DFT-PBEsol gives Na3Sr3As2Sb [P-62m, no. 189] a CBM effective mass of 0.12 m₀.

DFT-r2SCAN predicts that the point defect Mn_Cu (site 2 of 2) in Y2Cu2Te [P-6m2, no. 187] (12.5% Mn doping) has a DOS near EF (about ±0.4 eV) of 0.589 states/eV per atom, a DOS spin polarization near EF of -11.16 % and a largest local magnetic moment (spin contribution) of 3.636 Bohr magnetons.

DFT-PBEsol gives BiSb7P6Se2 [Cm, no. 8] a heat of formation of 0.03 eV/atom.

MACE-MPA-0 (machine-learned potential) gives GaAl3PSb3 [Amm2, no. 38] a Voigt–Reuss–Hill shear modulus of 27.85 GPa, a Young's modulus E in the Hill approximation of 71.81 GPa, an isotropic Poisson ratio (VRH) of 0.289 and a Vickers hardness predicted by an empirical model of 4.206 GPa.

PET-OMat-S (machine-learned potential) predicts that the point defect Pb_In in NaInSe2 [R-3m, no. 166] (1 out of 7) has a substitution energy of 0.73 eV.

DFT-HSE06 predicts that the neutral point defect v_S (next to 3 Mg and 1 Zn) in MgCd2ZnS4 [R3m, no. 160] (supercell of 32 atoms) has a calculated largest gap near EF of 2.048 eV and a calculated E_gap (HOMO-LUMO) of 2.048 eV.

DFT-HSE06 gives the point defect Cr_Nb in NbAs2 [C2/m, no. 12] (6.25% Cr doping) a calculated E_gap (HOMO-LUMO) of 0.033 eV, a net magnetic moment of the simulation cell (spin only) of 1 Bohr magnetons and a largest local magnetic moment (spin contribution) of 3.013 Bohr magnetons.

DFT-PBEsol gives a neutral Se-on-S antisite in a sheet of In3GaSe3S (32-atom cell, from the pure elements) a formation energy of 0.12 eV.

MACE-MPA-0 (machine-learned potential) gives HfO2 [Pmn21] a cell volume per atom of 11.3 Å³/atom. Experimentally, HfO2 (P21/c) has a volume of 11.53 Å³/atom (diffraction).

DFT-HSE06 gives SrGeF6 [Immm, no. 71] a cell volume per atom of 18.7 Å³/atom.

DFT-r2SCAN gives the neutral point defect H_i in xenotime-type ScAsO4 (supercell of 36 atoms) a calculated largest gap near EF of 2.038 eV and a calculated E_gap (HOMO-LUMO) of 1.205 eV.

DFT-r2SCAN gives InAl2AsSb2 [Imm2, no. 44] a heat of formation of -0.34 eV/atom.

DFT-PBEsol gives MoCu2Ru2Ni3 [Pmm2, no. 25] an isotropic aggregate VP of 5.796 km/s, a polycrystalline transverse sound velocity of 2.766 km/s and a Debye characteristic temperature from elastic data of 403.2 K.

vdW-DF-cx gives CdI3 [C2, no. 5] (remark: doubtful: it relaxed to a cell whose proportions differ from the given one's by over 8%) a calculated largest gap near EF of 1.138 eV and a calculated E_gap (HOMO-LUMO) of 1.138 eV.

DFT-PBEsol predicts that Fe9AlGa2 [Immm] has a mass density of 8.147 g/cc, an average distance from each atom to its closest neighbor of 2.449 Å, a lattice parameter a of 4.005 Å, a cell parameter along the b axis of 5.665 Å, a unit-cell parameter c of 12.02 Å and an average distance from Ga to its 8 nearest neighbors of 2.452 Å.

DFT-HSE06 gives the BaIrRhB2 (100) surface [I-4m2, no. 119] (3.9 Å slab) (remark: doubtful: it includes the strain energy of another functional's geometry) a specific surface energy of 1.54 J/m^2.

DFT-HSE06 predicts that the point defect Ge_As (next to 2 As and 8 V) in V5As3 [C2/c, no. 15] (1 out of 12) has a substitution energy of -0.27 eV.

DFT (LDA) gives the Rb3Mn2Br7 (100) surface [I4/mmm, no. 139] (7.9 Å slab) (remark: not the ground state) a magnetic moment per atom of 0.83 μ_B/atom.

DFT-HSE06 predicts that the (111) surface of L12 TiAl3 [Pm-3m] (4.6 Å film) (remark: doubtful: it includes the strain energy of another functional's geometry) has a specific surface energy of 1.32 J/m^2.

DFT-HSE06 predicts that Y2Ni4CuP3 [P-4m2, no. 115] has a DOS near EF (about ±0.4 eV) of 0.320 states/eV per atom.

HSE12s gives the LaYO2 (11-20) surface [R-3m, no. 166] (13.4 Å slab) a workfunction of 2.29 eV.

HSE12s gives a thin (100)-oriented layer of LaAuGaAl2 (~9 Å slab cut parallel to {100} of the tetragonal parent structure, with Zn occupying the outermost Al sites) a workfunction of 3.75 eV.

HISS gives Yb3Co [Pnma] a DOS near EF (about ±0.4 eV) of 0.425 states/eV per atom.

SCAN+rVV10 predicts that Ba5SnS6 [C2/m] (remark: doubtful) has a mh* (harmonic average over directions) of 1.740 m₀.